Calculated properties

[r2SCAN] Al1 Ba2 O6 Te1 [R-3m, #166]: formation energy = -2.50 eV atom⁻¹
[HSE06] NaZn3(CO3)4 [R32]: calculated spin-resolved band gap (one channel) = 6.53 eV
[r2SCAN+rVV10] Ba5As4 [Cmce]: second-order elastic constant C11 = 69.8 GPa, second-order elastic constant C12 = 18.3 GPa, second-order elastic constant C13 = 19.3 GPa, second-order elastic constant C22 = 71.8 GPa, second-order elastic constant C23 = 20.8 GPa, second-order elastic constant C33 = 70.1 GPa
[r2SCAN] Ag2 La5 Pt1 [Pbam, #55]: Fermi-level density of states = 1.12 per eV per atom
[r2SCAN+rVV10 shifted to the HSE06 gap] Sn3 Sr1 Te4 [P4/mmm, #123]: ordinary-ray index of refraction at a wavelength of 589 nm = 2.95, refractive index n_c at 589 nm = 4.19
[r2SCAN+U] Mn3 O8 Zn2 [Pmn2_1, #31]: second-order elastic constant C11 = 354 GPa, second-order elastic constant C12 = 121 GPa, second-order elastic constant C13 = 99.5 GPa, second-order elastic constant C22 = 319 GPa, second-order elastic constant C23 = 98.8 GPa, second-order elastic constant C33 = 210 GPa
[r2SCAN+rVV10] C5H5N9O6 [P-1, #2]: mean atomic volume = 10.2 A^3/atom; vs measured: volume 10.58 Å³/atom (107 K, diffraction)
[r2SCAN] He1 O2 Si1 [R-3c, #167]: energy offset between the first and second valence bands = 0.00 eV
[r2SCAN+rVV10] C16H15BrN2OS2 [P-1, #2]: CBM effective mass = 3.80 mₑ
[r2SCAN] Mg1 Pd1 Si2 [P2_1/m, #11]: real part of the dielectric function at 633 nm = 8.2, Im(ε) at 633 nm = 15
[r2SCAN] Eu1 Ga1 Ru1 [P4/nmm, #129]: color coordinate L* = 74, a* coordinate in CIELAB color space = 0.00, CIELAB b* (+ yellow, − blue) = 0.00, C*_ab = 0.00
[r2SCAN] ScZr2NiCu2Al3 [Amm2]: small-sphere absorption in water over the 400–700 nm range = 15 μm²/μm³, small-sphere absorption in water over the 700–1350 nm range = 5.7 μm²/μm³
[r2SCAN] ScNi2Ga [Fm-3m]: unscreened free-electron (Drude) plasma energy = 5.38 eV, lowest plasmon frequency = 14.81 eV, solar absorptance α_s (opaque) = 42 %, daylight transmission at 10 nm thickness = 30 %, absorptive part ε_2 of the interband dielectric function averaged from 800 to 2500 nm = 24
[r2SCAN] Au4 La2 Mg1 Sn3 [P-4m2, #115]: ħω_p = 4.12 eV, RMS Fermi velocity = 6.63 ×10⁵ m/s, resistivity–mean free path product (ρλ) = 20.6 ×10⁻¹⁶ Ω m², minimum plasma frequency = 3.87 eV, maximum plasma frequency = 4.24 eV, figure of merit ρλ along the optimal transport axis = 18.2 ×10⁻¹⁶ Ω m²
[r2SCAN] Au1 O4 Pt1 Rb2 [Amm2, #38]: average Bader charge of Rb = 0.87 e, average Bader charge of Pt = 1.03 e, average Bader charge of Au = 1.09 e, average Bader charge of O = -0.97 e
[r2SCAN] TaNbMoCr [F-43m]: mean atoms-in-molecules (AIM) basin volume for Ta = 16.5 Å^3, mean atoms-in-molecules (AIM) basin volume for Nb = 15.1 Å^3, mean atoms-in-molecules (AIM) basin volume for Mo = 18.4 Å^3, mean atoms-in-molecules (AIM) basin volume for Cr = 13.6 Å^3